At the MACE-MPA-0 (machine-learned potential) level, the (112̄0) facet of CuGaS₂ (P3m1, no. 156) (3.8-Å-thick slab) shows a surface energy of 0.23 J/m^2.
At the DFT (PBEsol) level, the (10-10) surface of 4H-SiC (P63mc) (5.3 Å film, hydrogen-capped) shows a conduction band minimum below the vacuum level of 2.05 eV.
At the vdW-DF2 level, the (112̄0) facet of Al₂CoNi₂Ti (P3m1, no. 156) (8.2-Å-thick slab) (remark: doubtful: it includes the strain energy of another functional's geometry) shows a surface energy of 1.51 J/m^2.
According to DFT (PBE), an Al_Si center (site 2 of 4) in C₂GeSi₂Sn (P3m1, no. 156) (1 of 12 replaced) (remark: doubtful: it includes the strain energy of another functional's geometry) has a substitution energy of 0.04 eV.
According to HSE06@PBE, the (100) surface of RbAlO2 (Pna21) (8.5 Å film) has an E_vac − E_VBM of 4.40 eV.
At the AM05 level, sudburyite (PdSb) shows a DOS near EF (about ±0.2 eV) of 0.426 states/eV per atom and an average Fermi velocity of 8.265 10⁵ m/s.
According to PBE+D3(BJ), a neutral P vacancy (site 2 of 6) in InAl5P6 (P3m1) (48-atom cell, from the pure elements) (remark: doubtful: it includes the strain energy of another functional's geometry) has a formation energy of 4.11 eV.
Experiment gives SiTi (Pnma) a = 6.55, b = 3.64, c = 4.99 Å (published cell of synthetic SiTi, on the paper's own axes) and a density of 4.34 g/cm³ (orthorhombic, printed as specific gravity). At the DFT (PBEsol) level, FeB-type SiTi (Pnma, no. 62) shows a unit-cell edge length a of 6.461 angstrom, a b lattice parameter of 3.625 angstrom, a lattice constant c of 4.968 angstrom, a theoretical density of 4.336 g cm⁻³, a mean distance to the closest neighbouring atom of 2.470 angstrom and a minimum atomic pair distance r_min of 2.394 angstrom.
At the SevenNet-0 (machine-learned potential) level, a neutral Ga_Sb center in CuAu-ordered In₀.₅Ga₀.₅Sb (32-atom host supercell, chemical potentials taken from the elemental phases) shows a formation energy of 0.68 eV.
According to DFT (PBE), a (010)-oriented film of AlGa₂NP₂ (thickness ≈ 7 Å, indices referred to the ordered cell) has a calculated bandgap energy of 1.74 eV.
Measurements on PdCoO2 (R-3m) find a = 2.83, c = 17.743 Å (delafossite). According to DFT (PBE), delafossite PdCoO2 (R-3m) has a unit-cell edge length a of 2.862 angstrom, a lattice constant c of 17.91 angstrom, a theoretical density of 7.740 g cm⁻³, a mean distance to the closest neighbouring atom of 1.939 angstrom and a minimum atomic pair distance r_min of 1.911 angstrom.
According to DFT-LDA, an O_F center in CaCrF₄ (I4/mcm, no. 140) (1 of 16 replaced) (remark: doubtful: it includes the strain energy of another functional's geometry) has a substitution energy of 0.69 eV.